Within HSE, the (010) surface of CaYO4 (space group Cm) (5.6 Å film) is found to have a work function Φ of 5.17 eV.
NaLiZnTe2 (space group P3m1) was studied in GGA-PBEsol, where its harmonic average of the effective mass of holes over crystal directions equals 0.363 m_e, its Hill shear modulus equals 14.53 GPa, its isotropic Young's modulus in the Voigt–Reuss–Hill (VRH) scheme equals 37.09 GPa, its Poisson's ratio (Hill) equals 0.276, its longitudinal sound speed in the polycrystalline material equals 3.212 km s⁻¹ and its transverse wave speed c_T in a polycrystalline solid equals 1.786 km s⁻¹.
Within DFT-LDA, the (010) face of InAl3P3As (space group Cm) (7.9 Å slab) is found to have an E_vac − E_VBM of 5.69 eV.
The point defect Hf(Sr) in BaSr2Pd (space group Cmcm) (site fraction 1/12) was studied in GGA-PBEsol, where its ΔE_sub equals 1.54 eV.
The point defect O(B) in AlB2-type scandium diboride (space group P6/mmm) (site fraction 1/16) was studied in r²SCAN, where its a-axis lattice constant equals 3.166 Å, its lattice parameter c equals 3.506 Å, its average distance from the dopant site to its 3 nearest neighbors equals 2.071 Å and its volume change per atom equals 0.787 %.
The neutral point defect V(Te) (site 4 of 4) in Cd2Hg3STe4 (space group Cm) (30-atom supercell, referenced to the pure elements) was studied in r²SCAN+D3(BJ)-ATM, where its E_form equals 1.18 eV.
Within r²SCAN, the (110) face of Nb5Mo4Fe (space group P4/mmm) (9.0 Å slab) (remark: doubtful: it includes the strain energy of another functional's geometry) is found to have a specific surface energy of 2.58 J m⁻².
Within PET-OMat-S (machine-learned potential), the (101) face of Ni4Au3 (space group I4/mmm) (8.2 Å slab) is found to have a specific surface energy of 1.42 J m⁻².
Within GGA-PBEsol, Y2TeSe (space group P63/mmc) is found to have a formation energy from the elements of -1.68 eV/atom.
Within DFT-LDA, the (101) face of PdIn4 (space group P4/nbm) (6.4 Å slab) is found to have an average DOS within approximately ±0.2 eV of the Fermi level of 0.475 states/eV per atom.
The (100) face of TiV3 (space group P4/nmm) (8.9 Å slab) was studied in MS-B86bl, where its average DOS within approximately ±0.2 eV of the Fermi level equals 1.253 states/eV per atom.
The (010) surface of Sc3Te2S2 (space group C2/m) (9.4 Å film) was studied in r²SCAN, where its work function Φ equals 4.02 eV.
Within LAK, the neutral point defect V(W) (site 2 of 2) in hP16-tungsten triboride (48-atom supercell, B-rich conditions) (remark: doubtful: it includes the strain energy of another functional's geometry) is found to have an E_form of 3.52 eV.
Y3Sb2S (space group P-3m1) was studied in DFT-LDA, where its average DOS within approximately ±0.4 eV of the Fermi level equals 0.305 states/eV per atom.
Within GGA-PBEsol, the (100) surface of Ti2Ga5 (space group P4/mbm) (18.1 Å film) is found to have a work function Φ of 3.90 eV.
Within N12, the point defect Bi(Sb) in Hf3Sb (space group P1) (site fraction 1/8) (remark: doubtful: it includes the strain energy of another functional's geometry) is found to have a ΔE_sub of 1.33 eV.
A sheet of Pt5Se9Te (space group Cm) (2 layers) was studied in DFT-LDA (remark: doubtful), where its electron affinity χ equals 4.95 eV.
Within HSE, a thin (110)-oriented layer of Cs2NaTiCl6 (around 11 angstroms thick, outermost chlorine swapped out for bromine) is found to have a calculated band gap E_g of 1.88 eV.
The (11-20) face of discandium carbide (space group P-3m1) (11.5 Å slab) was studied in SOGGA, where its work function Φ equals 3.00 eV.
Within HISS, tungsten diselenide (space group P-6m2) is found to have a calculated widest gap in the density of states around E_F of 1.641 eV and a calculated E_gap (HOMO-LUMO) of 1.641 eV. Measurements on WSe2 (P-6m2) find an optical gap of 1.61 eV (film, 1 layer, optical absorption edge).
Within SOGGA11, Pt5AlSi (space group P4/mmm) is found to have an average DOS within approximately ±0.4 eV of the Fermi level of 0.441 states/eV per atom.
Within HSE, the (11-20) surface of TlNiGaF6 (space group P312) (7.8 Å film) is found to have a calculated band gap E_g of 5.37 eV.
Within r²SCAN, the point defect B(C) in HfSiC2 (space group P-4m2) (site fraction 1/16) is found to have an a-axis lattice constant of 3.308 Å, a lattice parameter c of 4.820 Å, an average distance from the dopant site to its 4 nearest neighbors of 2.154 Å and a volume change per atom of 0.944 %.
Al2B4As3PSb2 (space group Cm) was studied in HSE, where its calculated density equals 4.652 g/cm³, its mean nearest-neighbor separation equals 2.169 Å, its a-axis lattice constant equals 19.35 Å, its length of lattice vector b equals 3.667 Å, its lattice parameter c equals 6.352 Å and its ∠(a, c) of the conventional cell equals 109.2 °.
Within PET-OMAD-S (machine-learned potential), La8CuSn2 (space group P-1) is found to have a formation energy from the elements of -0.47 eV/atom.
A thin (111)-oriented layer of YbTl3 (around 8 angstroms thick, outermost thallium swapped out for indium) was studied in MVS (remark: doubtful), where its average DOS within approximately ±0.2 eV of the Fermi level equals 0.571 states/eV per atom.
Within HSE, perovskite gadolinium manganite (remark: not the ground state) is found to have a magnetic moment of 2.20 μ_B/atom.
Within r²SCAN+SOC, Cd substituting for Ca in Ca2CuO3 (space group Immm) (1 in 10) is found to have an average DOS within approximately ±0.4 eV of the Fermi level of 0.128 states/eV per atom.
SrAuAs (space group P-6m2) was studied in HSE, where its average DOS within approximately ±0.4 eV of the Fermi level equals 0.085 states/eV per atom.
Within DD-RSH-CAM, N substituting for O in Lu2O3 (space group R-3c) (1 in 18) is found to have a calculated E_gap (HOMO-LUMO) of 4.000 eV, a net spin magnetization integrated over the cell of 1 μB and a maximum atom-resolved spin moment of 0.566 μB.
Cd2Ge2P3As (space group C2) was studied in GGA-PBEsol, where its CBM effective mass equals 0.05 m_e.
Within N12, the neutral point defect Se(Co) in a sheet of CoPtSe4 (36-atom supercell, referenced to the pure elements) is found to have an E_form of 1.33 eV.